Ag1 La1 Zn2 (space group Fm-3m) by r2SCAN → volume 20.7 Å³/atom
Be2STe (space group I-42d) by r2SCAN → volume 18.2 Å³/atom
C4 Ta3 Zr1 (space group Pm-3m) by r2SCAN → volume 11.5 Å³/atom
La1 Rh2 Sc1 Te2 (space group P-4m2) by SCAN+rVV10 → volume 22.7 Å³/atom
Pt1 Si4 Ti3 (space group Pm) by r2SCAN → volume 14.8 Å³/atom
C6H6N4O2 (space group P-1), -1.5% biaxial strain in the (001) plane by HSE06+D3 → volume 9.1 Å³/atom; vs experimental value: unstrained C6H6N4O2 (P-1): volume 9.31 Å³/atom (153 K, diffraction)
Cu1 Ga1 O6 Si2 (space group R3), (0001) in-plane biaxial strain of +2% by HSE06 → volume 9.1 Å³/atom
HfRu2Cu (space group P4/mmm), at 8 GPa by LDA → volume 13.6 Å³/atom
InAlSbAs (space group Pmm2) by LDA → volume 28.0 Å³/atom
La2 Zn17 (space group R-3m) by PBEsol → volume 15.9 Å³/atom; vs experimental value: volume 16.89 Å³/atom (diffraction)
Al3 As2 B3 N4 (space group P3m1), (0001) in-plane biaxial strain of -1% by r2SCAN+rVV10 → volume 11.1 Å³/atom
MnAl12 (space group Im-3), -0.75% uniaxial strain along [111] by MACE-MPA-0 (machine-learned potential) → volume 15.7 Å³/atom
Pt5Se9Te (space group Cm), -3.6% uniaxial strain along [001] by r2SCAN+D3(BJ) → volume 21.2 Å³/atom
ordered Ge0.6Sn0.4Se0.2Te0.8 (space group Imm2), (001) in-plane biaxial strain of +3% by r2SCAN → volume 30.2 Å³/atom
In2 N1 Ti6 (space group P-3m1), at a pressure of 1.5 GPa by PBEsol → volume 15.6 Å³/atom
Cs2NaTiCl6 (space group Fm-3m), at 1.5 GPa by PBEsol → volume 25.8 Å³/atom